According to DFT-r2SCAN, orthorhombic La2CuO4 has an atomic volume of 13.6 Å^3/atom. As measured, it has a volume of 13.63 Å³/atom (diffraction).

At the PET-OMAD-S+D3(BJ) (machine-learned potential) level, C6HCl2N3O6 [C2] (at 1.5 GPa) shows an atomic volume of 12.0 Å^3/atom.

According to PET-OMat-S (machine-learned potential), Co5Al3 [P3m1] has an atomic volume of 12.2 Å^3/atom.

According to DFT-PBEsol, Nb6NiAu [Pm-3] has an atomic volume of 16.7 Å^3/atom.

At the CHGNet 0.3.0 (machine-learned potential) level, Mn13Co2 [C2/m] (at 7.5 GPa) shows an atomic volume of 10.3 Å^3/atom.

According to AM05, WRhNi2 [I4/mmm] has an atomic volume of 12.3 Å^3/atom.

At the DFT-PBEsol level, Zn2Al [Immm] shows an atomic volume of 15.0 Å^3/atom.

At the DFT-r2SCAN level, TaAs2 [C2/m] shows an atomic volume of 18.1 Å^3/atom.

According to DFT-HSE06, Nb3Mo3PbGe [R3] has an atomic volume of 16.8 Å^3/atom.

According to DFT (LDA), C4H8N2O4 [C2/m] (under 8 GPa) has an atomic volume of 7.0 Å^3/atom. In experiments on C4H8N2O4 (C2/m) at ambient pressure, the volume is 9.35 Å³/atom (diffraction).

At the DFT-HSE06 level, Ti3Al [P63/mmc] shows an atomic volume of 16.4 Å^3/atom. Experimentally, it has a volume of 16.72 Å³/atom (300 K, diffraction).

According to mBEEF, Hf2Cu2SnSiAs2 [P-4m2] has an atomic volume of 16.4 Å^3/atom.